Computed values

r2SCAN run on A15 Nb3Pt (Pm-3n) finished: theoretical density = 11.38 g/cc, avg. NN distance rNN = 2.662 angstrom, lattice parameter a = 5.172 angstrom, mean distance between the niobium site and the 14 closest atoms = 3.005 angstrom; vs lab value: density 11.5 g/cm³, a = 5.155 Å (A15)
PBEsol run on monoclinic PbCd3S4 (Cm), keeping the PbCd3Se4 lattice finished: theoretical E_gap = 0.99 eV
r2SCAN run on monoclinic Cd6S3Se2Te (C2/m) finished: ΔHf = -0.63 eV/atom
PET-OMat-S (machine-learned potential) run on MnCo2Sn3 (Cmmm), +2% biaxial strain in the (100) plane, other dimensions held finished: lowest zone-centre optic mode frequency (negative when imaginary) = 73.61 cm-1
r2SCAN run on hafnon (HfSiO4) finished: ε(0) = 11.6; vs lab value: static permittivity 9.71 (powder, LCR meter at 1 MHz)
r2SCAN+rVV10 run on Ga2Te3 (R-3m) (remark: without LO-TO splitting) finished: highest-frequency Γ mode without LO–TO splitting = 183 cm-1
PBEsol run on InGa4P3As2 (R3m) finished: ΔHf = -0.31 eV/atom
PBEsol run on trigonal Ac2O3 (P-3m1), at 12 GPa finished: theoretical E_gap = 3.72 eV
PBEsol run on monoclinic Cu2MgSnS2Se2 (C2) finished: lowest zone-centre optic mode frequency (negative when imaginary) = 59.21 cm-1
PBEsol run on rock-salt TaC (Fm-3m), +4.5% uniaxial strain along [110], other dimensions held finished: electronic density of states near the Fermi level (within about 0.2 eV) = 0.325 states/eV per atom, mean Fermi speed = 9.165 10⁵ m/s, orientationally averaged unscreened plasma frequency = 8.029 eV, orientationally averaged ρλ figure of merit = 7.171 10⁻¹⁶ Ω m², strain energy = 38.46 meV/atom, longitudinal stress in uniaxial tension (+) or compression (−) = 24.13 GPa; vs lab value: unstrained TaC (Fm-3m): plasma energy 7.9 eV (fit to optical phase data)
HSEsol run on infinite-layer SrCuO2 (P4/mmm), uniaxial [100] strain of +2.25% finished: cell volume per atom = 12.9 Å³/atom
r2SCAN-L run on CaNiRuSi2 (I-4m2), on the lattice of CaPdRuSi2 finished: electronic density of states near the Fermi level (within about 0.2 eV) = 0.486 states/eV per atom
r2SCAN run on rhombohedral YHfN2 (R-3m) (remark: without LO-TO splitting) finished: highest-frequency Γ mode without LO–TO splitting = 561 cm-1
PBEsol run on rhombohedral LaAuMn2 (R3m) (remark: not the ground state) finished: cell volume per atom = 21.2 Å³/atom
LDA run on monoclinic La2Ag3Al (Cm) finished: electronic density of states near the Fermi level (within about 0.2 eV) = 0.786 states/eV per atom
r2SCAN run on Zr6Al2GaN3 (C2/m) finished: theoretical density = 6.052 g/cc, avg. NN distance rNN = 2.439 angstrom, lattice parameter a = 5.622 angstrom, cell length b = 9.729 angstrom, lattice parameter c = 7.392 angstrom, ∠(a, c) of the conventional cell = 104.6 deg
r2SCAN run on rhombohedral Ga7P3As3Sb (R3m) finished: ΔHf = -0.42 eV/atom
r2SCAN run on MoAsP (C2/m) finished: mean distance between the molybdenum site and the 9 closest atoms = 2.616 angstrom
vdW-DF3-opt1 run on rhombohedral LaIrH6 (R-3m), (11-20) plane strained biaxially by +2.4% finished: strain energy = 4.853 meV/atom, average of the two in-plane principal stresses (tension taken as positive) = 3.505 GPa
HISS+SOC run on TiSiO4 (Pnc2) finished: theoretical E_gap = 4.78 eV
vdW-DF3-opt2 run on orthorhombic YAgGa2Al (F222) finished: electronic density of states near the Fermi level (within about 0.4 eV) = 0.237 states/eV per atom
CHGNet 0.3.0 (machine-learned potential) run on tetragonal ordered In0.25Ga0.25Al0.5N (I-4), +3% (001) biaxial strain, out-of-plane dimension fixed (remark: without LO-TO splitting) finished: highest-frequency Γ mode without LO–TO splitting = 562 cm-1
PBEsol run on tetragonal Ti2MoCu (P4/mmm) (remark: doubtful) finished: Drude plasma frequency for light polarized along c = 4.619 eV
r2SCAN run on monoclinic ordered AgInSe0.5S1.5 (C2), (001) plane strained biaxially by +1.5% finished: theoretical E_gap = 0.70 eV